PBEsol gives CsCoS2 [Immm] (-2.4% uniaxial strain along [001]) (remark: without LO-TO splitting) a highest Γ-point phonon frequency of 420 cm⁻¹.
evGW0@r²SCAN predicts that monoclinic CdSrBaB2O6 [Cm] has a calculated VBM–CBM gap of 5.66 eV.
HSE06+D3 predicts that Sr2CdI6 [P-31m] (at 4.5 GPa) has a calculated VBM–CBM gap of 3.00 eV.
Experimentally, CrN (Fm-3m) has a volume of 8.92 Å³/atom (diffraction). r²SCAN-L predicts that hexagonal CrN [P-62m] has a cell volume per atom of 9.0 Å³ per atom.
r²SCAN+D3(BJ)+SOC gives HfNb2CN2 [I4mm] an enthalpy of formation of -1.32 eV per atom.
r2SCAN predicts that orthorhombic In3Nb2HfTi6 [Cmmm] has a mean density of states in a window of roughly ±0.4 eV centred on EF of 1.089 states/eV per atom.
PBEsol predicts that orthorhombic AlSc2Y2N5 [Immm] has an enthalpy of formation of -1.64 eV per atom.
PBEsol gives tetragonal CuPdSr2N [P4/mmm] a lowest zone-centre optic mode frequency (negative when imaginary) of 46.86 cm⁻¹.
r2SCAN gives hexagonal Cu2Ca2AsSb [P-6m2] (-2.4% (10-10) biaxial strain) a c of 7.899 Å, a mass density of 5.352 g/cm³, an average nearest-neighbor distance ⟨dNN⟩ of 2.671 Å, a min. Sb–1NN distance of 2.467 Å, a longest Sb bond length in the first coordination shell of 2.482 Å and a relative change in the (10-10) interplanar spacing of 1.288 %.
PET-OMAD-S+D3(BJ) (machine-learned potential) predicts that rhombohedral Mg2SSe [R-3m] (-0.5% (0001) biaxial strain) has a strain energy of 0.419 meV per atom and an average in-plane stress (tensile positive) of -0.752 GPa.
r2SCAN predicts that cubic MoTiNb2 [Fm-3m] (same cell size and shape as Nb2WMo) has an average nearest-neighbor distance ⟨dNN⟩ of 2.792 Å and an average Ti-site bond length (8 nearest neighbors) of 2.792 Å.
HSE06 predicts that tetragonal LaZn3Ca2 [P4/mmm] (remark: doubtful: it includes the strain energy of another functional's geometry) has an enthalpy of formation of -0.23 eV per atom.